First-principles data

Calculations on CrTa2Re2O15 (P-1, no. 2) with r2SCAN+rVV10 yield a volume of 13.1 Å³ per atom.
Calculations on BaMg3Mo6O16 (R-3m, no. 166) with r²SCAN yield a volume of 13.2 Å³ per atom.
Calculations on strontium metatantalate (Pbcn, no. 60) with HSE06 yield a volume of 13.5 Å³ per atom. As measured, SrTa2O6 (Pnma) has a volume of 13.12 Å³/atom (diffraction).
Calculations on nickel(II) telluride (Cmcm, no. 63) with r²SCAN yield a volume of 19.5 Å³ per atom. Experiment gives NiTe (P63/mmc) a volume of 18.15 Å³/atom (diffraction).
Calculations on ordered Ge0.6875Si0.3125O2 (Cmmm, no. 65) with r²SCAN yield a volume of 8.8 Å³ per atom.
With r2SCAN+D4, we obtain for Bi6MoO9Cl6 (C2/m, no. 12) a volume of 17.9 Å³ per atom.
Calculations on CuInSe2 (P2/m) with r2SCAN+rVV10 yield a volume of 24.4 Å³ per atom. As measured, CuInSe2 (I-42d) has a volume of 24.30 Å³/atom (293 K, diffraction).
With PBEsol, we obtain for LaRh2B2 (I4/mmm, no. 139) a volume of 14.9 Å³ per atom.
With r²SCAN, we obtain for A15 niobium-germanium (Pm-3n, no. 223) a volume of 17.0 Å³ per atom. In the lab, it shows a volume of 17.25 Å³/atom (diffraction).
With HSE06, we obtain for Tl3Y5O12 (P63mc) a volume of 14.8 Å³ per atom.
With r²SCAN, we obtain for BaLaPd2 (P21/m, no. 11) a volume of 27.8 Å³ per atom.
Calculations on TlAgThS3 (Cmcm, no. 63) with r²SCAN yield a volume of 26.2 Å³ per atom.